DFT results

Compound	Space group	System	Method	Remark	Average volume per atom [Å³ per atom]	measured
Al4P3As	No. 166	-	HSE12s	-	16.4	-
LaScCu2	No. 225	-	DFT-LDA	-	19.7	-
wurtzite GaN	P63mc	+1% biaxial strain in the (10-10) plane	Tersoff (force field)	-	11.5	unstrained GaN (P63mc): volume = 11.52 Å³/atom (diffraction)
CdZnS2	No. 160	-1.6% axial strain in the [0001] direction	r2SCAN meta-GGA	-	22.3	-
In2Sb2TeS3Se2	Pm	-	rVV10	-	29.2	-
MnNi5	Cmmm	-	MEAM (force field)	-	11.2	-
AlBN2	No. 31	-1% biaxial strain parallel to (001)	BEEF-vdW	-	8.1	-
Ni3Sn	No. 139	-	r2SCAN+rVV10	-	12.4	Ni3Sn (Fm-3m): volume = 13.37 Å³/atom (diffraction)
Ca2Mg3Ag	No. 166	-	optPBE-vdW	-	26.1	-
chalcopyrite MgSnP2	-	-	r2SCAN+D3(BJ)-ATM	-	24.7	-
W2B	No. 140	-	SCAN+rVV10	-	12.1	volume = 12.26 Å³/atom (diffraction)
Ca2Sb	No. 129	-	optB88-vdW	-	30.9	Ca2Sb (I4mm): volume = 30.04 Å³/atom (diffraction)
Ba2Cu3S5	Cmmm	+2% biaxial strain in the (001) plane	PET-MAD-S 1.6 (machine-learned potential)	-	24.6	-
Zr2MoAu	P4/mmm	-	HSE06 hybrid DFT	-	19.1	-
gamma′-Ni3Al	-	+0.8% biaxial strain parallel to (001)	MS0	-	10.9	-
zinc blende HgTe	-	-	WC	-	34.8	volume = 33.70 Å³/atom (diffraction)
CsRbLi4P2	No. 25	-	r2SCAN meta-GGA	-	24.3	-
Zr2S	No. 194	-	PET-OMat-S (machine-learned potential)	-	20.4	-
GaAlN2	P-4m2	at 7.5 GPa	SG4	-	10.5	-
Co3Ge	No. 221	-	r2SCAN meta-GGA	doubtful: the cells may be in different spin or electronic states, so their differences needn't come from the stated change	11.6	-
Hf3SnH	No. 221	-	r2SCAN meta-GGA	-	17.3	-
Al2PSb	P3m1	+2% biaxial strain in the (0001) plane	r2SCAN meta-GGA	-	25.5	-
In4Al2NSbAs4	Pm	+1% uniaxial strain along [100]	HSE06 hybrid DFT	-	25.1	-
Hf2ZrTi3N6	No. 12	+0.8% axial strain in the [100] direction	r2SCAN+SOC	-	10.7	-
NbW2S4Te2	No. 8	-	rVV10	-	21.6	-
Ca3CuAl3Sn2	P-62m	-	WC	-	22.2	-
Sr2NbO4	No. 139	under 5 GPa	HISS	-	13.9	-
Cd3Zn2S4Se	No. 160	-1.5% axial strain in the [11-20] direction	MACE-MPA-0 (machine-learned potential)	-	24.3	-
BaSb2Al2O7	No. 155	+1.2% axial strain in the [11-20] direction	PET-OMat-S (machine-learned potential)	-	18.0	-
Sr4In6O12Te	No. 217	-	r2SCAN meta-GGA	-	23.4	-
Rh3Ni	No. 187	-	r2SCAN meta-GGA	not the ground state; doubtful	13.1	-
Al4Te3SeAt4	No. 1	-	rVV10	-	36.7	-